Task: estimate the DFT (LDA) result for tetragonal HfSnGe$_{2}$O$_{8}$ (#119).
Answer: mean atomic volume 11.4 Å3/atom

Task: estimate the MACE-MPA-0 (machine-learned potential) result for 2H-BaMnO3 (P63/mmc) (+1.5% biaxial strain in the (0001) plane, other dimensions held).
Answer: strain energy 4.225 meV per atom and average in-plane stress (tensile positive) 3.011 GPa

Task: estimate the PET-OMAD-S+D3(BJ) (machine-learned potential) result for rhombohedral ordered ZnS$_{0.8}$Te$_{0.2}$ (#160).
Answer: elastic stiffness constant C$_{44}$ 24.95 GPa

Q: What does SevenNet-l3i5 (machine-learned potential) give for rock-salt SnS (#225)?
A: The VRH shear modulus G is 21.99 GPa, the Young's modulus (Voigt–Reuss–Hill average) is 58.58 GPa, the elastic stiffness constant C$_{11}$ is 123.3 GPa, the elastic stiffness constant C$_{12}$ is 25.55 GPa, the elastic stiffness constant C$_{44}$ is 12.02 GPa and the Poisson's ratio (Voigt–Reuss–Hill average) is 0.332.
Measurements on SnS (Pnma) find a shear modulus of 23.11 GPa (polycrystal, 97% dense, ultrasonic speeds), a Young's modulus of 39.6 GPa (ultrasonic pulse echo) and a Poisson's ratio of 0.37 (ultrasonic pulse echo).

Q: What does vdW-DF-cx give for Ca3ZnO4 (Pmm2)?
A: The theoretical bandgap is 1.97 eV.

Q: What does LAK give for trigonal Hf2MoCN2 (P3m1) (with the lattice vectors of Ti2MoCN2)?
A: The theoretical bandgap is 0.00 eV.

Q: What does GFN1-xTB (tight binding) give for zinc-blende Si$_{0.5}$Ge$_{0.5}$?
A: The hardness (Vickers, empirical estimate) is 5.885 GPa, the v$_{L}$ (polycrystal) is 5.958 km/s, the polycrystalline shear wave velocity is 3.284 km/s and the Debye temperature from elastic constants is 382.4 K.

Task: estimate the DFT-PBE result for tetragonal Li$_{2}$SrGa$_{2}$ (#139) (under biaxial strain of +1% in the (001) plane).
Answer: electronic density of states near the Fermi level (within about 0.2 eV) 0.310 states/eV per atom, strain energy 0.808 meV per atom and average in-plane stress (tensile positive) 0.594 GPa

Q: What does PET-OMat-S (machine-learned potential) give for monoclinic CrMoB$_{8}$ (#12) (under biaxial strain of +2% in the (010) plane)?
A: The strain energy is 13.86 meV per atom and the average in-plane stress (tensile positive) is 13.36 GPa.

Task: estimate the AM05 result for MnRh2Ge (Fm-3m) (on the lattice of MnCo2Ge).
Answer: electronic density of states near the Fermi level (within about 0.2 eV) 0.522 states/eV per atom, mean Fermi velocity ⟨v$_{F}$⟩ 3.665 10⁵ m/s, DOS spin polarization near E$_{F}$ -16.91 % and maximum site-projected spin moment 3.508 μB

Task: estimate the DFT-r2SCAN result for B5P3As2 (Imm2).
Answer: lattice parameter a 3.277 Å, b 16.39 Å, unit-cell edge length c 4.631 Å, volumetric mass density 3.964 g/cm3 and average nearest-neighbour interatomic distance 1.974 Å

Q: What does GFN1-xTB (tight binding) give for trigonal Ge$_{5}$Si$_{7}$ (#156) (remark: doubtful: the gap is so narrow that the bands may be inverted)?
A: The electron effective mass is 0.31 m_e.

Task: estimate the DFT-PBE result for tetragonal YGaN$_{2}$ (#123) (at 3 GPa).
Answer: lattice parameter a 3.302 Å, unit-cell edge length c 4.636 Å, volumetric mass density 6.130 g/cm3, average nearest-neighbour interatomic distance 2.318 Å and average distance from the Ga site to its 6 nearest neighbors 2.329 Å

Task: estimate the DFT-PBEsol result for tetragonal W$_{7}$Ta (#115).
Answer: volumetric mass density 18.87 g/cm3, average nearest-neighbour interatomic distance 2.598 Å, lattice parameter a 5.056 Å, unit-cell edge length c 5.054 Å and average distance from the Ta site to its 14 nearest neighbors 2.937 Å

Task: estimate the DFT-PBEsol result for orthorhombic Hf$_{2}$ZrVO$_{8}$ (#65).
Answer: total magnetic moment per atom 0.08 μ_B/atom

Q: What does r2SCAN+rVV10 give for ScCl3 (R-3) (+4.5% biaxial strain in the (0001) plane, other dimensions held)?
A: The lowest ω$_{opt}$(Γ) (< 0 if imaginary) is 75.83 cm^-1.

Q: What does DFT-PBEsol give for MgCdHgS3 (P3m1) (remark: doubtful)?
A: The static dielectric constant is 11.8.

Task: estimate the PET-OMat-S (machine-learned potential) result for TiAl (Pmmm) (P4/mmm order).
Answer: mean atomic volume 16.2 Å3/atom

Task: estimate the DFT-PBE result for a sheet of Cd4Te3Se.
Answer: average nearest-neighbour interatomic distance 2.890 Å, geometric thickness (center to center of the outermost atoms) 3.777 Å, lattice parameter a 5.801 Å and first-shell ⟨d⟩ at the Cd site 2.963 Å

Q: What does DFT-PBEsol give for tetragonal Ba$_{2}$ZrTiO$_{6}$ (#123)?
A: The lattice parameter a is 4.106 Å, the unit-cell edge length c is 8.141 Å, the volumetric mass density is 6.169 g/cm3, the average nearest-neighbour interatomic distance is 2.175 Å, the smallest first-neighbour distance of barium is 2.832 Å and the first-shell Ba bond distance (max.) is 2.951 Å.

Task: estimate the PET-OMAD-S (machine-learned potential) result for rhombohedral Sc$_{3}$Al$_{2}$GaN$_{6}$ (#146).
Answer: compression modulus 159 GPa

Task: estimate the DFT-r2SCAN result for zinc-blende BeTe.
Answer: electron effective mass 0.36 m_e

Task: estimate the DFT-HSE06 result for trigonal BeCdNF (#156) (at 5 GPa).
Answer: theoretical bandgap 0.00 eV

Task: estimate the DFT-PBE result for monoclinic Ge$_{2}$Bi$_{2}$S$_{2}$Te$_{3}$ (#8).
Answer: mean atomic volume 32.2 Å3/atom